crystal	symmetry	experimental value	functional	volume [Å³ per atom]
monoclinic YSc4In3N8	Pm	-	DFT (PBE)	12.6
alpha-quartz silicon dioxide	-	volume = 12.56 Å³/atom (298 K, diffraction)	DFT (PBEsol)	12.9
tetragonal In2AlAs3	I-4m2	-	PET-OMAD-S (machine-learned potential)	26.3
SnPb3Se4	Pm-3m	-	DFT-LDA	26.6
Sb2Se2Te	R3m	volume = 28.79 Å³/atom (diffraction)	PBE+D3(BJ)	27.9
B2 cobalt aluminide	Pm-3m	-	DFT (PBEsol)	11.2
Sb4Se3Te2S	Pm	-	r2SCAN+rVV10	28.8
Co2InSb	P21	-	DFT (PBEsol)	15.1
SnSiO4	P2	-	DFT (r2SCAN)	15.6
triclinic ordered Hf0.5Zr0.5TiN2O	P1	-	SevenNet-l3i5 (machine-learned potential)	11.8
monoclinic ordered Sn0.25Si0.75O2	C2/m	-	SevenNet-0+D3(BJ) (machine-learned potential)	8.9
NaCuCo2O4	P-1	-	revPBE	9.7
monoclinic NbS2Cl2	C2/m	volume = 21.90 Å³/atom (diffraction)	SevenNet-0+D3(BJ) (machine-learned potential)	19.9
monoclinic ordered MoS1.5Se0.5	Cm	-	PBE+D3(BJ)	17.9
monoclinic ordered Cs0.5Rb0.5Cd4As3	P2/m	-	DFT (PBEsol)	27.0
orthorhombic ZrGeTe4	Cmc21	volume = 29.04 Å³/atom (150 K, diffraction)	PBE+D3(BJ)	28.3
orthorhombic ordered Pb2Hf0.5Zr0.5SnO6	Amm2	-	SevenNet-l3i5 (machine-learned potential)	14.6
MgZn2-type ScOs2	-	-	DFT (PBEsol)	16.3
tetragonal MnCoAl2	P4/mmm	-	DFT (PBEsol)	11.9
TeSe3	Cmmm	-	PET-OMat-S (machine-learned potential)	25.2
trigonal ordered Hf0.5Ti0.5N	P-3m1	-	DFT (PBE)	11.1
breithauptite (SbNi)	-	volume = 17.22 Å³/atom (diffraction)	SevenNet-l3i5 (machine-learned potential)	17.5
orthorhombic PdPt2Au2Ag	Amm2	-	PET-OMat-S (machine-learned potential)	16.6
tetragonal CaIn	I4/mmm	-	DFT (PBEsol)	27.3
trigonal TaMoN2	P-3m1	-	DFT (PBEsol)	10.2
beta-PtI2	P21/c	-	DFT (PBEsol)	31.8
monoclinic YSc2Al3N6	Cm	-	DFT (PBE)	11.1
TaNbC2	P-3m1	-	SevenNet-0 (machine-learned potential)	11.9
rhombohedral Mg4GaBi	R-3m	-	DFT (PBEsol)	24.7
InAl2As2Sb	Cm	-	DFT (PBEsol)	26.4
wurtzite indium(III) phosphide	-	InP (F-43m): volume = 25.41 Å³/atom (diffraction)	Vashishta (force field)	25.8
Ga4InAs5	I-4	-	PET-OMat-S (machine-learned potential)	24.9